DFT results

Calculations on Ti2CoAl3 in P63/mmc with DFT (PBEsol) yield a mean atomic volume of 14.5 Å3/atom.

Calculations on Al₇P₂As₃Sb₂ in #8 with PET-OMat-S (machine-learned potential) yield a mean atomic volume of 24.4 Å3/atom.

In experiments on C5FeO5 (C2/c), the volume is 16.01 Å³/atom (diffraction). With HSE06+D3, we obtain for C₅FeO₅ in #15 a mean atomic volume of 15.9 Å3/atom.

With HSE06 hybrid DFT, we obtain for Ti₄CoNi₈Al₃ in #123 (at 8 GPa) (remark: doubtful) a mean atomic volume of 12.1 Å3/atom.

With r2SCAN meta-GGA, we obtain for CrNb4 in I4/m a mean atomic volume of 16.7 Å3/atom.

With PBE+U, we obtain for CoTi₂VO₆ in #146 a mean atomic volume of 10.8 Å3/atom.

With DFT (PBEsol), we obtain for Hf₃Ru₄Ge₄ in #71 a mean atomic volume of 16.0 Å3/atom.

With HSE06 hybrid DFT, we obtain for NaB6C in Amm2 (+2% biaxial strain in the (001) plane) a mean atomic volume of 8.3 Å3/atom.